First-principles data

intermetallic Ta5Mo2 in I4/mmm, No. 139, (101) surface, t_film = 9.6 Å by r²SCAN -> E_surf 3.04 J m-2
AgNCO in Cmcm, neutral Ag interstitial, 32-atom cell by HSE06+D3(BJ) -> calculated largest eigenvalue gap in the neighborhood of the Fermi level 2.422 eV, calculated energy gap between occupied and unoccupied states 0.000 eV [experiment: undoped AgNCO (Cmcm): optical gap 4.0 eV (optical)]